## Pd3Se4(110) surface (C2/m), 10.9 Å slab
r²SCAN results
electron work function: 5.32 eV

## TaIr5 (Cmmm), (010) surface, 11.6 Å film
vdW-DF-cx results
electron work function: 5.20 eV

## CrB2 (chromium diboride) (R-3m), (11-20) slab, 8.7 Å slab
r²SCAN results
remark: doubtful
electron work function: 5.14 eV
experiment: CrB2 (P6/mmm): work function = 3.2 eV (298 K)

## Sn3Pt7(100) surface (C2/m), 7.6 Å slab
N12 results
electron work function: 4.24 eV

## Al9TaTi2(100) surface (C2/m), 13.7 Å slab
GGA-PBEsol results
electron work function: 4.33 eV

## Ta2Hf2C3(11-20) surface (R3m), 8.0 Å slab
r²SCAN results
electron work function: 3.46 eV

## Pd3W, film with its surfaces parallel to the (100) planes, t_film ≈ 9 Å, surface ∥ parent {0001}_hex, Pt replacing the outermost Pd
HSE12s results
electron work function: 5.39 eV

## IrLaGe(001) surface (P2_13), 12.9 Å slab
r2SCAN+D3(BJ)-ATM results
electron work function: 3.45 eV

## L12 Ni3Pt(111) surface, 4.2 Å slab
HSE06 results
remark: doubtful
electron work function: 4.67 eV

## Pt3Al (Pm-3m), (311) surface, 7.0 Å film
r²SCAN results
electron work function: 5.13 eV

## SnTiS3Se, neutral vacancy on the Se sublattice (V_Se) (next to 2 Sn and 1 Ti) in a sheet, 36 atoms per supercell
LDA results
remark: doubtful
electron work function: 5.71 eV

## Eu (europium) (P6_3/mmc), (10-10) slab, 9.9 Å slab
GGA-PBEsol results
electron work function: 2.94 eV
experiment: Eu (bcc, Im-3m): work function = 2.5 eV (photoemission)